First-principles data

Crystal & Space group & Theory & Remark & Result & observed \\
\hline
ZnTe/MgTe heterojunction grown on Zn0.5Mg0.5Te(110) & - & HSE06+SOC & - & conduction band lineup (MgTe measured from ZnTe) 0.619 eV; valence band lineup (ZnTe measured from MgTe) 0.709 eV; theoretical Eg(ZnTe) 1.63 eV; theoretical Eg(MgTe) 2.96 eV & - \\
P63/mmc Ti(0001) on F-43m BN(110) & - & r²SCAN+rVV10 with HSE06 band edges & this method failed a lab check: a barrier's change between two metals on one substrate & ΦBn 3.24 eV; ΦBp 2.55 eV & - \\
niobium monosulfide (NbS) & P-6m2, hexagonal & DFT (r2SCAN) & - & V/N 15.6 Å3/atom & volume 15.55 Å³/atom (diffraction) \\
bct In(101)/tetragonal BaWO4(001) stack & - & r²SCAN+rVV10 & this method failed a lab check: work of separation & interfacial work of separation 0.370 J/m2 & - \\
MoSeS/PtS2 van der Waals heterostructure & - & r²SCAN+rVV10 with HSE06 band edges & - & conduction band lineup (MoSeS measured from PtS2) -0.0894 eV & - \\
TiN(001) on SiO2(0001) (quartz structure) & - & r²SCAN+rVV10 with HSE06 band edges & - & ΦBn 0.706 eV & - \\
cubic GaSb(111)A/tetragonal AgYTe2(101) stack & - & r²SCAN+rVV10 & - & interfacial work of separation 0.813 J/m2; shortest distance across the interface 2.61 angstrom; interface dipole -0.332 eV & - \\
face-centered cubic Al(110)/monoclinic MgV2O6(001) stack & - & r²SCAN+rVV10 & this method failed a lab check: work of separation & interfacial work of separation 1.32 J/m2 & - \\
ZnSiTeO6 & P312, trigonal & DFT (r2SCAN) & - & elastic shear modulus 75 GPa; Young's modulus 196 GPa & - \\
cubic NaCl(100)/cubic BaO(100) stack, lattice match 2 & - & r²SCAN+rVV10 & - & interfacial work of separation 0.273 J/m2; shortest distance across the interface 2.38 angstrom; interface dipole 0.686 eV & - \\
NbSe2 contact to 1L-MoSSe (S side down) & - & r²SCAN+rVV10 & - & unrelaxed interfacial cleavage energy 0.305 J/m2; interlayer spacing at the contact 3.31 angstrom; work function Φ of the contact 5.76 eV; vacuum level change (sheet-covered minus bare surface) -0.927 eV & - \\
hexagonal Hf2S(0001)/cubic SrTe(100) stack, lattice match 2 & - & r²SCAN+rVV10 & this method failed a lab check: work of separation & interfacial work of separation 1.13 J/m2 & - \\
Im-3m Mo(100) on R-3m BaNiF6(10-10) & - & r²SCAN+rVV10 & this method failed a lab check: work of separation & interfacial work of separation 3.12 J/m2 & - \\
Rh contact to Si(100) & - & DFT (r2SCAN) & - & interface energy per unit area -3.94 J/m2 & - \\
rhombohedral AlF3(10-11) on a hexagonal WSe2(0001) substrate & - & r²SCAN+rVV10 with HSE06 band edges & - & valence band lineup (AlF3 measured from WSe2) -8.76 eV; conduction band lineup (AlF3 measured from WSe2) 0.569 eV & - \\
tetragonal ZnSnP2(110)/tetragonal AlGaAs2(100) [zincblende (110)] stack & - & r²SCAN+rVV10 & - & interfacial work of separation 1.97 J/m2; shortest distance across the interface 2.35 angstrom; interface dipole 0.112 eV & - \\